{"formula": "RuNi", "sg": "R-3m", "case": "(10-10) surface, 6.0 Å film", "xc": "r2SCAN meta-GGA", "calculated band-gap energy [eV]": 0.0}
{"formula": "orthorhombic Ni2Pd4Si3", "sg": "Amm2", "case": "(010) surface plane, 21.2 Å slab", "xc": "r2SCAN meta-GGA", "calculated band-gap energy [eV]": 0.0}
{"formula": "delta-Al3Ni2", "case": "(10-10) surface plane, 10.5 Å slab", "xc": "DFT (PBEsol)", "calculated band-gap energy [eV]": 0.0}
{"formula": "InGaSe2", "sg": "Cm", "case": "sheet, 3 layers", "xc": "PBEsol+D3", "calculated band-gap energy [eV]": 1.1}
{"formula": "galena (PbS)", "sg": "Fm-3m", "case": "(001) surface, 5.9 Å film", "measured": "bulk PbS (Fm-3m): band gap = 0.42 eV (300 K)", "xc": "HSE06@PBE", "calculated band-gap energy [eV]": 2.1}
{"formula": "HfO2", "case": "(101) slab, thickness ≈ 9 Å, Se substituted for the outermost O", "xc": "HSE06@PBE", "calculated band-gap energy [eV]": 2.4}
{"formula": "wurtzite GaP", "case": "(10-10) surface plane, 9.9 Å slab", "measured": "GaP (P63mc): band gap = 2.19 eV (nanostructure, film, 10 K, photoluminescence excitation)", "xc": "DFT (PBE)", "calculated band-gap energy [eV]": 1.5}
{"formula": "marcasite-type RuAs2", "sg": "Pnnm", "case": "(010) surface, 15.4 Å film", "measured": "bulk RuAs2 (Pnnm): band gap = 0.69 eV (powder, temperature-dependent resistivity)", "xc": "HSE06 hybrid DFT", "remark": "doubtful: the step to a band edge, which was taken from another method's bands, may not hold here", "calculated band-gap energy [eV]": 0.7}
{"formula": "tetragonal Cd2Te3Zn", "sg": "I-4m2", "case": "(100) surface plane, 6.9 Å slab", "xc": "PBE+D3", "calculated band-gap energy [eV]": 1.6}
{"formula": "AlN2Sc", "case": "(11-20) slab, approx. thickness: 9 Å, orientation: {110} (parent cubic basis)", "xc": "HSE06 hybrid DFT", "calculated band-gap energy [eV]": 2.2}
{"formula": "hexagonal AsHg3ISSe3", "sg": "P63mc", "case": "isolated sheet, 1 ML", "xc": "GLLB-SC", "calculated band-gap energy [eV]": 3.1}
{"formula": "delta-GaSe", "sg": "P63mc", "case": "sheet, 2 layers", "measured": "GaSe (P63mc): band gap = 3.5 eV (film, 1 layer, 77 K, scanning tunnelling spectroscopy)", "xc": "PBE+D3(BJ)", "calculated band-gap energy [eV]": 1.5}
{"formula": "orthorhombic Hg2K", "sg": "Imma", "case": "(110) surface plane, 10.8 Å slab", "measured": "bulk Hg2K (Imma): band gap = 0 eV (a metal, no gap)", "xc": "DFT (PBEsol)", "calculated band-gap energy [eV]": 0.0}
{"formula": "cubic Al4CoRu3", "sg": "Im-3m", "xc": "RPBE", "calculated band-gap energy [eV]": 0.0}
{"formula": "Ga2AlP2Sb", "case": "(11-20) film, about 8 Å thick (on the ordered crystal's own axes), with Bi for the outermost Sb", "xc": "DFT (PBEsol)", "calculated band-gap energy [eV]": 0.8}
{"formula": "orthorhombic BrInO", "sg": "Pmmn", "case": "isolated sheet, 1 ML", "xc": "HSE06@PBE", "calculated band-gap energy [eV]": 3.5}
{"formula": "orthorhombic Si8TaW3", "sg": "Cmmm", "case": "(010) surface plane, 11.8 Å slab", "xc": "DFT (PBE)", "calculated band-gap energy [eV]": 0.0}
{"formula": "T′-La2CuO4", "sg": "I4/mmm", "case": "(100) surface, 4.0 Å film", "xc": "DFT (PBEsol)", "calculated band-gap energy [eV]": 0.0}
{"formula": "hexagonal PdSe", "sg": "P63/mmc", "case": "(11-20) surface plane, 3.8 Å slab", "measured": "PdSe (B34, P42/m): band gap = 0.2 eV (polycrystal, thermal gap, n-type)", "xc": "DFT (PBEsol)", "calculated band-gap energy [eV]": 0.0}
{"formula": "Co", "sg": "Fm-3m", "case": "(001) surface, 7.0 Å film", "measured": "bulk Co (A1, Fm-3m): band gap = 0 eV (metallic, no gap)", "xc": "revPBE", "calculated band-gap energy [eV]": 0.0}
{"formula": "orthorhombic NbSi4Y", "sg": "Amm2", "xc": "RPBE", "calculated band-gap energy [eV]": 0.0}
{"formula": "BeAl2O4", "sg": "P21/m", "measured": "BeAl2O4 (chrysoberyl, Pnma): band gap = 9.0 eV (single crystal)", "xc": "DFT (PBE)", "calculated band-gap energy [eV]": 4.4}
{"formula": "tetragonal O6SnSr2Ti", "sg": "P4/mbm", "xc": "r2SCAN meta-GGA", "calculated band-gap energy [eV]": 2.4}
{"formula": "Mo", "sg": "Im-3m", "case": "(001) surface, 4.7 Å film", "measured": "bulk Mo (Im-3m): band gap = 0 eV (a metal, no gap)", "xc": "DFT-LDA", "calculated band-gap energy [eV]": 0.0}
{"formula": "cubic Ca3Sr", "sg": "Pm-3m", "xc": "DFT-LDA", "calculated band-gap energy [eV]": 0.0}
{"formula": "tetragonal CuI2O2Sr2", "sg": "I4/mmm", "case": "isolated sheet, 1 ML", "xc": "DFT-LDA", "calculated band-gap energy [eV]": 0.0}
{"formula": "monoclinic AsGa5P4", "sg": "Cm", "case": "(010) surface plane, 5.9 Å slab", "measured": "bulk GaP0.8As0.2 (alloy, F-43m): band gap = 2.06 eV (polycrystal, indirect, photovoltaic and luminescence)", "xc": "PBE0@PBE", "calculated band-gap energy [eV]": 1.8}
{"formula": "monoclinic PdPtTe4", "sg": "P21/c", "case": "(001) surface plane, 9.9 Å slab", "xc": "HSE03", "remark": "doubtful: the step to a band edge, which was taken from another method's bands, may not hold here", "calculated band-gap energy [eV]": 0.0}
{"formula": "CuPt-ordered Ga2PAs", "sg": "R3m", "case": "(11-20) surface, 3.9 Å film", "measured": "bulk Ga2PAs (alloy, F-43m): band gap = 2.0 eV (300 K)", "xc": "r2SCAN meta-GGA", "calculated band-gap energy [eV]": 2.0}
{"formula": "CoIrSi2", "case": "(001) slab, thickness ≈ 9 Å, Pd substituted for the outermost Ir", "xc": "WC", "calculated band-gap energy [eV]": 0.0}
{"formula": "rhombohedral SSeW", "sg": "R3m", "measured": "SSeW (R3m): optical gap = 1.77 eV (film, 1 layer, 295 K, micro-photoluminescence peak)", "xc": "DFT-LDA", "calculated band-gap energy [eV]": 0.8}
{"formula": "trigonal CO4Si", "sg": "P321", "xc": "HSE06 hybrid DFT", "calculated band-gap energy [eV]": 7.7}